DFT results

| formula | symmetry | system | experiment | method | result |
|---|---|---|---|---|---|
| Heusler Fe$_2$MnSi | - | - | a = 5.663 Å (L21, 298 K) | GGA-PBE | lattice constant a 5.589 Å |
| KF | Fm-3m | - | bulk modulus 31.8 GPa | MS2 | bulk modulus 34 GPa |
| half-Heusler HfPdSn | F$\bar{4}$3m | - | a = 6.299 Å (diffraction) | r²SCAN | lattice constant a 6.317 Å |
| tetragonal PbTiO$_3$ | - | - | volume 12.66 Å³/atom (90 K, diffraction) | r2SCAN+rVV10 | volume 12.6 Å³ per atom |
| fluorite CaF$_2$ | - | - | zone-centre TO phonon 270 cm⁻¹ | RPBE | TO phonon at Γ 199 cm⁻¹ |
| Heusler Ru$_2$TiSn | - | - | - | HSE | formation energy -0.84 eV per atom |
| AlVTe$_2$O$_8$ | P2$_1$/c | based on the r²SCAN-rVV10 crystal structure | band gap 2.9 eV (UV-vis diffuse reflectance) | HLE17 | theoretical least direct gap 2.74 eV |
| chalcopyrite CuGaS2 | I-42d | - | a = 5.347, c = 10.474 Å (diffraction) | B3LYP | lattice constant a 5.449 Å; lattice constant c 10.691 Å |